DFT results

fluorite zirconia by MS2 → electron band mass 0.83 mₑ
VPO5 in C2/c by LAK → atomic volume 11.2 Å³/atom [measured: VPO5 (Pnma): volume = 11.87 Å³/atom (diffraction)]
ZnMnF5 in C2/c by r²SCAN → calculated lowest unoccupied minus highest occupied band energy on the Brillouin-zone sampling grid (can exceed the band gap, 0 if smaller than 0.1 eV) 1.26 eV
β-tin nitride by PET-MAD-S 1.6 (machine-learned potential) → enthalpy of formation 0.20 eV/atom
Li6Hf2O7 in C2/c, +1.5% biaxial strain in the (001) plane by HSE06@PBE → calculated direct gap Eg,dir 5.902 eV
AlB3Sb4 in C2/m by r²SCAN+D3(BJ) → density of states N(E) averaged over approximately EF ± 0.4 eV 0.216 states/eV per atom
SnSi4CGe4 in R3m, P = 3 GPa by PBE (remark: doubtful) → density of states N(E) averaged over approximately EF ± 0.2 eV 0.074 states/eV per atom
ordered ZnTe0.25S0.25Se0.5 in P3m1 by Stillinger-Weber (force field) → atomic volume 23.7 Å³/atom
Cu3BiS3 in P212121, -1.2% biaxial strain in the (100) plane by PBE → atomic volume 19.5 Å³/atom [measured: unstrained Cu3BiS3 (P212121): volume = 19.26 Å³/atom (diffraction)]
ordered Sn0.375Si0.625 in Pmm2 by B3LYP → calculated band gap 0.96 eV
rock-salt PbSe in Fm-3m, +1% uniaxial strain along [110] by rev-vdW-DF2 → frequency of the lowest Γ-point optical mode (negative values denote imaginary frequencies) 42.17 cm⁻¹
ordered Mg0.5Zn0.5HfO3 in R3 by SevenNet-l3i5 (machine-learned potential) → modulus of rigidity (Hill average) 48.26 GPa, Hill Young's modulus EH 130.0 GPa, C11 267.8 GPa, C12 134.7 GPa, C13 77.81 GPa, C33 193.4 GPa